Computed values

| Compound | Space group | Case | Theory | Remark | Result | observed |
|---|---|---|---|---|---|---|
| ordered TaSi0.75Ge0.25 | Pmmm | - | r2SCAN | - | formation energy -0.2 eV/atom | - |
| 1T-titanium(IV) selenide | - | - | PBE+D3(BJ) | - | lattice constant a 3.482 Å; lattice constant c 5.857 Å; density 5.559 g/cm³; mean distance to the nearest neighbour 2.541 Å; shortest distance from Se to its first shell of neighbours 2.541 Å; longest distance from Se to its first shell of neighbours 2.541 Å | a = 3.548, c = 5.998 Å (CdI2 type), density 5.26 g/cm³ (hexagonal) |
| P2Te3 | Pnma | -1% (100) biaxial strain | HSE06 | - | theoretical band gap 0.4 eV | - |
| HfZrSnSe6 | P3m1 | on the lattice of HfZrTiSe6 | HSE06 | doubtful: the step to a band edge, which was taken from another method's bands, may not hold here | theoretical smallest direct gap 1.373 eV | - |
| hafnium nitride iodide | - | sheet | PET-OMat-S+D3(BJ) (machine-learned potential) | without LO-TO splitting | highest zone-center phonon frequency 643 cm-1 | - |
| Hf4ZrS10 | - | sheet | WC | - | electron affinity 5.2 eV | - |
| Ga3Li | Pm-3m | -2.4% (111) biaxial strain | PET-OMAD-S (machine-learned potential) | without LO-TO splitting | highest zone-center phonon frequency 333 cm-1 | - |
| Ti2ZrMoSi4 | Pm | under uniaxial strain of +2.4% in the [100] direction | MACE-MPA-0 (machine-learned potential) | - | energy relative to the unstrained cell 6.246 meV/atom; uniaxial stress, positive in tension 5.410 GPa | - |
| HfSi5C6 | P3m1 | - | SCAN | - | mean electron effective mass 0.99 m_e | - |
| Al4SbPAs2 | Pm | under uniaxial strain of +0.75% in the [001] direction | PBEsol | - | lattice constant a 7.044 Å; lattice constant b 4.054 Å; lattice constant c 7.097 Å; density 3.574 g/cm³; mean distance to the nearest neighbour 2.452 Å; shortest distance from As to its first shell of neighbours 2.452 Å | - |
| MnZnBr4 | P2/m | - | rev-vdW-DF2 | - | density 4.715 g/cm³; mean distance to the nearest neighbour 2.648 Å; lattice constant a 6.201 Å; lattice constant b 3.789 Å; lattice constant c 6.594 Å; β of the conventional cell 90.03 ° | - |
| KLaHf2O6 | Pmm2 | - | PBE | - | density 7.425 g/cm³; mean distance to the nearest neighbour 2.191 Å; lattice constant a 4.111 Å; lattice constant b 8.297 Å; lattice constant c 4.138 Å; mean distance from the La site to its 4 nearest neighbours 2.590 Å | - |
| Ti2CN | Imm2 | - | PET-OMat-S (machine-learned potential) | - | formation energy -0.8 eV/atom | - |
| Mg3ScGaO6 | R3m | +1.5% shear strain between [1-100] and [0001] | PBEsol | - | mean distance to the nearest neighbour 1.966 Å; shortest distance from Ga to its first shell of neighbours 1.900 Å; longest distance from Ga to its first shell of neighbours 1.956 Å | - |
| La2Co2O3Se2 | I4/mmm | spin-unpolarized | LDA | - | volume 15 Å³/atom | La2Co2O3Se2 (I4/mmm): volume 16.84 Å³/atom (300 K, diffraction) |
| Co3Ni4Al4 | P3m1 | - | LDA | - | density of states within about 0.4 eV of the Fermi level 0.980 states/eV per atom | - |